Computed values

1. Ba1 Mo2 O6 [P4/mmm, tetragonal]: DFT-r2SCAN density 5.85 g/cm³, energy above competing phases 101 meV/atom, cohesive energy 5.81 eV/atom, states at Fermi level 0.24 per eV per atom
2. Be2 Mn1 Sb1 [P21, monoclinic]: r2SCAN+rVV10 density 5.51 g/cm³, energy above competing phases 68 meV/atom, cohesive energy 3.62 eV/atom, states at Fermi level 0.29 per eV per atom
3. Fe9O14 [P21/c]: r2SCAN+U formation energy -1.62 eV/atom
4. Ti2RhCu2Ge2Si2 [P4/nmm]: DFT-r2SCAN volume 14.1 Å³/atom
5. SrTh2H6 [P4/nmm]: DFT-r2SCAN formation energy -0.57 eV/atom
6. Ga1 Mg1 N3 Zn2 [R3m, rhombohedral]: DFT-r2SCAN bulk modulus 153 GPa
7. O4 Se1 Sn2 [P21, monoclinic]: r2SCAN+rVV10 formation energy -1.57 eV/atom
8. BiGeTe [P-3m1]: vdW-DF3-opt2 net magnetic moment 0.00 μB/atom
9. Hf1 Mn4 Nb1 [P63mc, hexagonal], (10-10) facet: DFT-r2SCAN work function 3.99 eV
10. Cl4 Mg1 Sc1 [P2/m, monoclinic]: r2SCAN+rVV10 volume 22.6 Å³/atom
11. Co3 N2 P2 Th2 [I4mm, tetragonal]: r2SCAN+rVV10 volume 13.9 Å³/atom
12. ordered Sn0.5Ge0.25Si0.25 [P4/nmm, tetragonal]: DFT-r2SCAN volume 22.9 Å³/atom
13. Co1 S6 Sc2 Sr1 [Cm, monoclinic]: DFT-r2SCAN (remark: the magnetic order is undecided) largest atomic moment 1.12 μB, magnetisation 0.01 T, size of the spin polarisation at Fermi level 94 %, lead of parallel spins over the best other order 0.0 meV per magnetic atom
14. N3 Si1 Ta1 [P21/c, monoclinic]: DFT-r2SCAN formation energy -1.23 eV/atom
15. MgCdSi [P63mc]: DFT-r2SCAN net magnetic moment 0.00 μB/atom
16. C26 Os18 Ta27 [P3, trigonal]: DFT-r2SCAN net magnetic moment 0.00 μB/atom
17. Ge3 La3 Sc1 [Cc, monoclinic]: DFT-r2SCAN (remark: the magnetic order is undecided) net magnetic moment 0.09 μB/atom
18. Co4 Ga8 Li3 Ni3 [Cmmm, orthorhombic]: DFT-PBEsol (remark: the magnetic order is undecided) largest atomic moment 1.33 μB, magnetisation 0.00 T, size of the spin polarisation at Fermi level 0.00 %, lead of parallel spins over the best other order 0.0 meV per magnetic atom
19. Ho3Hf5Os8 [Pm-3m]: DFT-r2SCAN (remark: 4f levels left out) theoretical band gap 0.00 eV
20. YScHfSe5 [C2/m]: r2SCAN+rVV10 theoretical band gap 1.11 eV
21. N3 O9 Tl1 [R-3c, rhombohedral]: DFT-HSE06 formation energy -0.26 eV/atom
22. Mn2 Mo1 O6 Zn1 [R3, rhombohedral]: r2SCAN+U+rVV10 formation energy -1.92 eV/atom
23. Ba [Im-3m], no spin: DFT-r2SCAN volume 65.0 Å³/atom; vs measured: Ba (Im-3m): volume 63.44 Å³/atom (300 K, diffraction)
24. C1 Ti8 [Fm-3m, cubic]: DFT-r2SCAN shear modulus 53 GPa, Young's modulus 139 GPa
25. Al4 Fe16 Ge3 O32 [P1, triclinic]: DFT-r2SCAN volume 10.4 Å³/atom
26. O1 Se1 Zn2 [Pna21, orthorhombic]: r2SCAN+rVV10 net magnetic moment 0.00 μB/atom
27. Cd3 O5 Pr1 [P-6m2, hexagonal]: DFT-r2SCAN (remark: 4f moments left out; the magnetic order is undecided) largest atomic moment 0.30 μB, magnetisation 0.08 T, size of the spin polarisation at Fermi level 100 %, lead of parallel spins over the best other order 0.0 meV per magnetic atom
28. Hf2SeBr2 [P63/mmc]: r2SCAN+D4 formation energy -1.34 eV/atom
29. MnCoNi2Si2 [P-3m1]: DFT-r2SCAN net magnetic moment 0.00 μB/atom
30. Al4 Fe1 Pd2 Ru1 [P4/mmm, tetragonal]: DFT-r2SCAN formation energy -0.69 eV/atom
31. clausthalite (lead monoselenide): DFT-r2SCAN shear modulus 30 GPa, Young's modulus 74 GPa; vs measured: shear modulus 26.2 GPa (isotropic average of measured elastic constants), Young's modulus 66.9 GPa (clausthalite)
32. Bi2SnO6 [P312], compare: mixture: DFT (LDA) volume in LDA 13.96 Å³ per atom, formation energy in LDA -1.477 eV per atom